First-principles data

Crystal & Symmetry & Case & Method & Remark & Result & observed \\
\hline
Y3ThCoC3 & Imm2 & - & the learned potential PET-OMATPES, at its own relaxed structure and not DFT's & - & MLIP-relaxed volume 18.59 Å^3/atom; MLIP formation energy (MLIP-relaxed structures) -0.379 eV/atom; machine-learned force field energy above the hull of competing phases at MLFF-optimised geometries 31 meV atom⁻¹ & - \\
monoclinic Li$_{3}$NiUO$_{5}$ & Cm & - & PET-OMat, Reuss's bound at 300 K (on a structure that the potential relaxed and DFT didn't) & - & MLIP-predicted bulk modulus (Reuss average) at 300 K 92 GPa & - \\
orthorhombic BaSbO$_{2}$Cl & Cmcm & - & the Bethe-Salpeter equation (on r²SCAN's bands) & - & Bethe-Salpeter binding energy E$_{b}$ of the first singlet exciton 0.788 eV; energy difference ΔE between the first non-dark singlet state and the lowest singlet state 531 meV; ΔE$_{ST}$ 387.6 meV & - \\
monoclinic CdSnF$_{4}$ & Pc & - & r²SCAN+rVV10, at 0 K, by one route & - & spontaneous electric polarisation (P$_{s}$) 8.2 μC/cm² & - \\
cubic sodium tetraselenoantimonate & I$\bar{4}$3m & - & r²SCAN+rVV10 & - & net spin moment 0.0 μB/atom & - \\
triclinic tetraphosphorus heptaoxide & P1 & - & HSE06 hybrid DFT & - & E$_{form}$ -1.7 eV/atom & - \\
rhombohedral BiSbTeS$_{2}$ & R$\bar{3}$m & - & r²SCAN+rVV10 & - & net spin moment 0.0 μB/atom & - \\
cubic ordered LaAs$_{0.25}$P$_{0.75}$ & Pm$\bar{3}$m & temperature: 300, doping: 20 & scattering in proportion to the density of states in PBEsol with spin-orbit coupling & - & S (n-type, 10²⁰ cm⁻³, 300 K, τ ∝ 1/DOS) -61 μV/K; Seebeck coefficient α at 300 K for 10²⁰ cm⁻³ hole doping with relaxation time τ ∝ 1/DOS -13 μV/K & - \\
orthorhombic potassium metaniobate & - & - & r2SCAN meta-GGA & without LO-TO splitting & highest optical phonon frequency at Γ 603 1/cm & highest zone-centre phonon = 601 cm⁻¹ (orthorhombic perovskite, ceramic, Raman) \\
orthorhombic Na$_{3}$Al$_{2}$As$_{3}$ & Pmmn & - & HSE06 hybrid DFT & - & calculated minimum direct band gap 1.03 eV & - \\
triclinic In$_{2}$(BF$_{4}$)F & P$\bar{1}$ & - & HSE06 hybrid DFT & - & calculated minimum direct band gap 2.68 eV & - \\
orthorhombic BaCrTe$_{2}$ & Pmmn & - & r²SCAN+rVV10 & - & V/N 33 Å^3/atom & - \\
tetragonal Ca$_{2}$Sn$_{5}$Sb & P4/mmm & - & DFT (PBEsol) & - & mass density 6.38 g/cm^3; DOS at the Fermi level 0.49 per eV per atom & - \\
monoclinic CsS$_{2}$O$_{3}$ & C2 & - & HSE06 hybrid DFT & - & calculated minimum direct band gap 5.26 eV & - \\
Hf3PdH2 & Pmmm & - & r2SCAN meta-GGA & - & net spin moment 0.0 μB/atom & - \\
LaBr3(ClO2)2 & P-1 & - & r²SCAN+rVV10 & - & V/N 21 Å^3/atom & - \\
cubic CuBeSi & F$\bar{4}$3m & - & r2SCAN meta-GGA & - & mass density 4.46 g/cm^3; decomposition energy ΔE$_{d}$ (compound minus competing phases) 155 meV atom⁻¹; E$_{coh}$ per atom 4.06 eV/atom; DOS at the Fermi level 0.25 per eV per atom & - \\
orthorhombic ScOAt & Pmmn & - & r²SCAN+D4 & - & E$_{form}$ -2.7 eV/atom & - \\
monoclinic Ge$_{3}$TeI$_{2}$Br$_{2}$ & C2 & - & r²SCAN+rVV10 & without LO-TO splitting & highest optical phonon frequency at Γ 201 1/cm & - \\
hexagonal potassium aluminium tetrafluoride & P$\bar{6}$2m & - & HSE06 hybrid DFT & - & calculated E$_{gap}$ 9.3 eV & - \\
tetragonal Mg$_{2}$Ir$_{5}$SiB$_{2}$ & P4/mbm & - & r2SCAN meta-GGA & - & E$_{form}$ -0.7 eV/atom & - \\
sapphire (aluminium oxide) & - & - & HSE06 hybrid DFT & - & calculated minimum direct band gap 8.16 eV; mass density 4.00 g/cm^3; decomposition energy ΔE$_{d}$ (compound minus competing phases) -342 meV atom⁻¹ & band gap = 8.8 eV (α (sapphire)), density = 4 g/cm³ (corundum, 298 K) \\
orthorhombic perovskite calcium titanium trioxide & - & - & Boltzmann equation in r²SCAN & - & average κ$_{L}$ at 300 K (BTE, r2SCAN) 3.12 W/mK; r2SCAN κ$_{ph}$ at 300 K for a crystallite size of 20 nm 2.8 W/mK & thermal conductivity = 0.0473 W/(cm K), or 4.73 W/(m K) (317.8 K) \\
orthorhombic Po$_{2}$O$_{3}$(CO$_{3}$) & Cmc2$_{1}$ & - & r²SCAN+rVV10 & without LO-TO splitting & highest optical phonon frequency at Γ 1515 1/cm & - \\
rhombohedral TlBO$_{3}$ & R$\bar{3}$c & - & r2SCAN meta-GGA & - & m$_{e}$* 0.36 mₑ & - \\
orthorhombic ThBN & Cmcm & - & r2SCAN meta-GGA & - & intrinsic resistivity at 300 K 16 micro-ohm cm & - \\
monoclinic ruthenium tetraphosphide & C2/m & - & r2SCAN meta-GGA & - & net spin moment 0.0 μB/atom & - \\
hexagonal yttrium fluoride carbonate & P$\bar{6}$m2 & - & r2SCAN meta-GGA & - & V/N 15 Å^3/atom & - \\
tetragonal AuGa$_{5}$ & I4/mcm & - & DFT (PBEsol) & - & mass density 8.40 g/cm^3; DOS at the Fermi level 0.33 per eV per atom & - \\
tetragonal LuMgZn$_{3}$ & I$\bar{4}$m2 & - & DFT (PBE) & - & E$_{form}$ -0.2 eV/atom & - \\
orthorhombic K$_{2}$TeS$_{2}$ & Cmc2$_{1}$ & - & r²SCAN+rVV10 & - & net spin moment 0.0 μB/atom & - \\
orthorhombic calcium bromide chloride & Pca2$_{1}$ & - & a switching path (energies and Berry phases in r²SCAN+rVV10) & - & intrinsic coercive electric field E$_{c}$ 11.4 MV/cm & - \\